DFT-LDA run on Ag2CdSiSe2Te2 in C2 finished: average volume per atom = 26.8 Å^3/atom
GGA-PBEsol run on Pt2InSn in P4/mmm finished: average volume per atom = 17.9 Å^3/atom
GGA-PBEsol run on Rh2CuAl3 in P4/mmm finished: average volume per atom = 13.1 Å^3/atom
CHGNet 0.3.0 (machine-learned potential) run on Mg2LaHgP3 in P63/mmc, uniaxial [11-20] strain of +2.4% finished: average volume per atom = 24.2 Å^3/atom
GGA-PBEsol run on Tl2Ga2S2TeSe in Pm finished: average volume per atom = 24.6 Å^3/atom
GGA-PBEsol run on CsNaSn2O3 in C2 finished: average volume per atom = 23.9 Å^3/atom
r²SCAN run on Au4Si in I-42m finished: average volume per atom = 18.0 Å^3/atom
optB86b-vdW run on TiNbSe4 in P-3m1 finished: average volume per atom = 21.5 Å^3/atom
GGA-PBEsol run on elemental antimony (Sb) in P4/mmm finished: average volume per atom = 28.7 Å^3/atom [expt.: Sb (R-3m): volume = 29.99 Å³/atom (78 K, diffraction)]
r²SCAN run on CsK2BiF6 in R3 finished: average volume per atom = 21.7 Å^3/atom
GGA-PBEsol run on SrMgCu2 in R3m finished: average volume per atom = 22.7 Å^3/atom
r²SCAN+D4 run on aluminium antimonide (AlSb) in Pa-3 finished: average volume per atom = 26.7 Å^3/atom [expt.: AlSb (F-43m): volume = 28.86 Å³/atom (diffraction)]